Simulation summary

When Sc3CoC4 (Immm) is measured, the volume is 11.11 Å³/atom (293 K, diffraction).
Task: estimate the r2SCAN result for the scandium cobalt carbide Sc₃CoC₄ (space group Immm, no. 71).
Answer: volume 11.0 Å^3/atom

Task: estimate the r2SCAN result for the tantalum beryllium carbide TaBe₂C₂ (space group P-3m1, no. 164).
Answer: incompressibility 263 GPa

Q: What does r2SCAN give for the titanium silicide Ti₇Si₃ (space group Cmme, no. 67)?
A: The volume is 15.6 Å^3/atom.

Q: What does r2SCAN give for Ni2Pd9AgTe2 (space group P4/mmm)?
A: The shear modulus is 44 GPa and the Young's modulus (Y) is 119 GPa.

Q: What does r2SCAN give for the beryllium phosphide Be₃P₂ (space group Ia-3, no. 206)?
A: The incompressibility is 96 GPa.

Task: estimate the r2SCAN+rVV10 result for Cu₃SF (space group P1, no. 1).
Answer: net magnetization 0.00 Bohr magnetons per atom

Q: What does PBEsol+DMFT at 600 K, paramagnetic give for the nickel tantalum nitride NiTaN₂ (space group C2/m, no. 12)?
A: The max. local √⟨m_z²⟩ (DMFT) is 1.15 μ_B, the largest screened local moment along one axis from paramagnetic DMFT is 0.93 μ_B and the PM-state E_gap (DMFT) is 0.0 eV.

Task: estimate the r2SCAN+rVV10 result for GaGe2Sb (space group I-42d).
Answer: mass density 5.44 g/cm^3, energy relative to the most stable decomposition products 109 meV atom⁻¹, cohesion energy 3.47 eV/atom and DOS(E_F) 0.00 per eV per atom

Task: estimate the HSE06 result for the iron vanadium oxide FeVO₃ (space group R32, no. 155).
Answer: computed E_g^dir 2.03 eV and mass density 5.10 g/cm^3

Q: What does r2SCAN give for Sr2Mo2O5 (space group Pbam)?
A: The mass density is 5.42 g/cm^3, the energy relative to the most stable decomposition products is 196 meV atom⁻¹, the cohesion energy is 5.57 eV/atom and the DOS(E_F) is 0.11 per eV per atom.

Task: estimate the HSE06 result for TiGe₂O₆ (space group C2/c, no. 15).
Answer: computed band gap E_g 5.13 eV

Task: estimate the r2SCAN+rVV10 result for intermetallic HfCr₄ (space group P4/nmm, no. 129).
Answer: largest local moment 2.53 μ_B, volume magnetization μ_0M 0.00 T and absolute spin polarisation at the Fermi level 0.00 %